Simulation summary

formula & space group & case & method & result & lab value \\
\hline
monoclinic cobalt monogermanide(100) surface & - & film 5.8 angstroms in thickness & GGA-PBEsol & mean density of states in a window of roughly ±0.2 eV centred on E$_F$ 0.880 states/eV per atom & - \\
rock salt rubidium bromide(110) surface & - & film 12.4 angstroms in thickness & GGA-PBE & surface energy γ 0.2 J m-2 & - \\
Mg2HgZnTe4 & R3m & - & GGA-PBE & average electron effective mass 0.07 m_e & - \\
Cu1 Os1 Zr2(110) surface & P4/mmm & film 9.2 angstroms in thickness & GGA-PBE & mean density of states in a window of roughly ±0.2 eV centred on E$_F$ 0.784 states/eV per atom & - \\
Co2 Fe2 Ni1 Ru1 & I4mm & - & GGA-PBEsol & computed band gap 0.0 eV & - \\
Cu2 Ni1 & - & (010) slab, approx. thickness 7 Å, Al instead of the outermost Cu & GGA-PBE & mean density of states in a window of roughly ±0.2 eV centred on E$_F$ 0.502 states/eV per atom & - \\
rock-salt AgCl & Fm-3m & (001) surface, 11.2 Å film & HSE & computed E$_g$ (direct) 3.806 eV & bulk AgCl (Fm-3m): smallest direct gap 5.1 eV (roughly, at an unstated temperature, from the absorption edge) \\
B1 hafnium mononitride(110) surface & - & film 4.8 angstroms in thickness & GGA-PBEsol & surface energy γ 3.1 J m-2 & - \\
Cd4 Mg1 Se6 Zn1 & Cm & neutral interstitial magnesium, simulation box of 36 atoms & PBEsol+D3(BJ) & computed largest energy gap near the Fermi level 0.660 eV; computed energy separation between the highest filled and lowest empty states 0.660 eV & - \\
As1 Ce1 Rh1(010) surface & Pnma & film 6.5 angstroms in thickness & LDA & computed E$_g$ (direct) 0.157 eV & - \\
B2 ScAg(110) surface & Pm$\bar{3}$m & film 7.3 angstroms in thickness & GGA-PBE & mean density of states in a window of roughly ±0.2 eV centred on E$_F$ 1.260 states/eV per atom & - \\
C2 Ti1 W1 & P$\bar{6}$m2 & neutral interstitial titanium, simulation box of 32 atoms & GGA-PBEsol & mean density of states in a window of roughly ±0.4 eV centred on E$_F$ 0.369 states/eV per atom & - \\